Crystal; Space group; Case; experiment; Method; Remark; Calculated bandgap [eV]
ThCu2Ga3; P6/mmm; -; -; r2SCAN; -; 0.00
Cu16Al15SbSe16S16; P1; no spin; -; r²SCANh; -; 1.90
delta-NbN; -; no spin; NbN (Fm-3m): band gap = 0 eV (a metal, no gap); r2SCAN; -; 0.00
hexagonal WSi2; P6_222; -; WSi2 (hexagonal, P6222): band gap = 0.4 eV (film, thermal gap from intrinsic region above 800 K, metastable phase, sheet resistivity vs temperature); HSE06; -; 0.43
PtVO4; Cmmm; -; -; HSE06; -; 1.32
BiCdSe2Br; Pnma; -; -; HSE06; -; 2.20
Pd15TcSe32; P-1; -; -; HSE06; -; 0.00
Cs15RbTa8I48; F-43m; -; -; HSE06; -; 0.99
Ge2SiO6; P4_2/mnm; -; -; HSE06; -; 4.82
Ag7Cd4AuSi4S16; I-4; -; -; r2SCAN; -; 1.25
Cs3Mg2Cl7; I4/mmm; -; -; HSE06; -; 6.06
ScIn23Al8P32; P-42m; -; -; r²SCANh; -; 2.31
CuCdGaS3; Cc; -; -; HSE06; -; 1.66
NaNdS2; R-3m; -; -; HSE06; 4f levels left out; 3.00
Ho5CuS4; C2/m; -; -; HSE06; 4f levels left out; 0.00
CsSbO2; C2/c; -; -; HSE06; -; 3.41